formula	space group	system	measured	method	remark	result
PdSeS	P21/c	neutral Se vacancy, 24-atom cell, from the pure elements	-	rev-vdW-DF2	-	formation enthalpy 1.5 eV
Hf3Zr2 intermetallic	C2/m, monoclinic	(001) facet, 21.7 Å film	-	LDA	-	calculated electronic band gap 0.0 eV
(111) L12 VPt3 surface	-	11.3 Å film	-	GGA-PBEsol	doubtful: it includes the strain energy of another functional's geometry	surface energy per unit area 2.2 J/m^2
platinum nickel silicide (PtNiSi2)	Pmn21, orthorhombic	(010) facet, 10.8 Å film	-	MACE-MPA-0 (machine-learned potential)	-	surface energy per unit area 1.7 J/m^2
(001) cubic sodium thiophosphate surface	-	10.4 Å film	bulk Na3PS4 (P-421c): band gap 4.05 eV (powder, UV-vis diffuse reflectance)	GGA-PBEsol	-	calculated minimum vertical band gap 2.491 eV
W2MoS4Se2	Cm, monoclinic	nanosheet, 1 layer	-	r²SCAN+D3(BJ)	-	conduction band minimum below the vacuum level 4.0 eV
potassium cadmium antimonide (KCdSb)	P4/nmm, tetragonal	(100) facet, 19.2 Å film	-	GGA-PBE	-	conduction band minimum below the vacuum level 2.9 eV
rock-salt GaN	Fm-3m	-	GaN (P63mc): volume 11.52 Å³/atom (diffraction)	CHGNet 0.3.0 (machine-learned potential)	-	mean atomic volume 10 Å³ per atom
(0001) rh-indium oxide surface	-	7.4 Å film	bulk In2O3 (bixbyite, Ia-3): band gap 2.9 eV	GGA-PBE	-	calculated minimum vertical band gap 1.509 eV
(010) WMoGeSi3 surface	Amm2, orthorhombic	4.6 Å film	-	RPBE	-	density of states N(E) averaged over approximately E_F ± 0.2 eV 0.619 states/eV per atom
InGaNAs	R3m, rhombohedral	Vac_N^× center, under -1% of biaxial strain in the (0001) plane (on the ordered crystal's own axes), 28-atom cell, from the pure elements	-	GGA-PBE	-	formation enthalpy 1.0 eV
(110) zinc-blende SiSn surface	-	8.6 Å film, hydrogen-capped	-	RPBE	-	conduction band minimum below the vacuum level 3.2 eV
scandium aluminum nitride (Sc5AlN6)	C2/m, monoclinic	C_N center (next to 1 Al and 5 Sc), 16.7% C	-	GGA-PBE	-	lattice parameter along the a axis 16.50 Å; b lattice parameter 3.156 Å; cell length c 5.514 Å; average distance from the impurity site to the 6 nearest atoms 2.264 Å; relative change in mean atomic volume 2.031 %
n = 3 Ruddlesden–Popper Sr4Ti3O10	-	N_O center (site 1 of 4), 5% N	-	GGA-PBEsol	-	calculated electronic gap between occupied and empty levels 0.000 eV
hafnium nickel gallium arsenide (HfNi2GaAs)	I4mm, tetragonal	(100) facet, 3.8 Å film	-	GGA-PBEsol	doubtful: it includes the strain energy of another functional's geometry	surface energy per unit area 1.5 J/m^2
α-quartz GeO2	P3221	(0001) surface, 5.8 Å film	-	LDA	-	conduction band minimum below the vacuum level 6.5 eV